DFT results

When trigonal Ga3Mo4Te11 [P321, trigonal] is calculated with the study of doping limits (r2SCAN+rVV10, against HSE06's band edges), the p-type Fermi-level pinning energy above the valence-band maximum is -0.73 eV and the n-type Fermi-level pinning position below the conduction band edge is -0.06 eV.
When Ta2Nb3C4 [C2/m] is calculated with DFT-r2SCAN, the bulk modulus B0 is 263 GPa.
When In3N2 [P3m1] is calculated with r2SCAN+rVV10, the formation energy per atom is -0.09 eV atom⁻¹.
We ran DFT-r2SCAN on epsilon-Fe2N-type W2C and found that its shear elastic modulus is 176 GPa and its Young's modulus E is 454 GPa. Experiment gives it a Young's modulus of 444 GPa (polycrystal, extrapolated to zero porosity from the density dependence).
We ran DFT-r2SCAN on orthorhombic MgNiIr [Cmcm, orthorhombic] and found that its ρ_calc is 10.61 g/cc, its energy above the lowest-energy combination of other phases is -23 meV atom⁻¹, its E_coh is 4.81 eV atom⁻¹ and its electronic DOS g(EF) is 0.69 per eV per atom.
We ran the study of doping limits (r2SCAN, against HSE06's band edges) on CdIn2SnN4 [I-42m] and found that its p-type Fermi-level pinning energy above the valence-band maximum is 2.08 eV and its n-type Fermi-level pinning position below the conduction band edge is -1.82 eV.
When rhombohedral BiAlO3 is calculated with DD-r2SCANH with spin-orbit coupling, the calculated bandgap energy is 4.27 eV.
When monoclinic CaPbV2O8 [C2, monoclinic] is calculated with DFT-r2SCAN, the ρ_calc is 4.97 g/cc, the energy above the lowest-energy combination of other phases is 94 meV atom⁻¹ and the E_coh is 5.38 eV atom⁻¹.
We ran r2SCAN+rVV10 on orthorhombic CuGa3Se5 [C222, orthorhombic] and found that its shear elastic modulus is 26 GPa and its Young's modulus E is 67 GPa.
We ran DFT-HSE06 on Cs4BeGa3Ti3O12(AsO4) [P21] and found that its formation energy per atom is -2.37 eV atom⁻¹.
We ran the study of doping limits (r2SCAN+rVV10, against HSE06's band edges) on tetragonal Mg2SiTe4 [I-4, tetragonal] and found that its p-type Fermi-level pinning energy above the valence-band maximum is 0.38 eV, its n-type Fermi-level pinning position below the conduction band edge is 0.48 eV and its doping limit (lesser of n-type and p-type) is 0.38 eV.
We ran r2SCAN+rVV10 on monoclinic Zr6TaIn3C6Bi2 [P2/m, monoclinic] and found that its mean atomic volume is 17.7 Å3/atom.